Simulation summary

crystal & space group & method & remark & result & observed \\
\hline
zinc germanate & I$\bar{4}$2m, tetragonal & r²SCAN & without LO-TO splitting & top zone-centre optical mode 757 cm⁻¹ & Zn2GeO4 (R-3): highest zone-centre phonon 802 cm⁻¹ (micro-Raman) \\
BaAuO2 & C2/m & r²SCAN & - & computed minimum direct energy gap 1.741 eV & - \\
Sc$_2$AlIn$_3$Se$_6$ & Cm, monoclinic & r²SCAN & doubtful: the cells may differ in a second way, such as a distortion that only some of them made, so their differences needn't come from the stated change & hole conductivity effective mass (directional harmonic mean) 0.463 m0; Voigt–Reuss–Hill shear modulus 12.81 GPa; aggregate Young's modulus Y (VRH) 31.62 GPa; maximum phonon frequency at Γ (simulation cell) 311.3 cm⁻¹; formation energy referenced to the R3m phases of ScInSe$_2$ and AlInSe$_2$ 12.01 meV/atom & - \\
ordered Al$_{0.25}$Ga$_{0.75}$O & C2, monoclinic & r²SCAN & - & maximum phonon frequency at Γ (simulation cell) 697.3 cm⁻¹; formation energy referenced to the Immm phases of GaO and AlO -29.56 meV/atom & - \\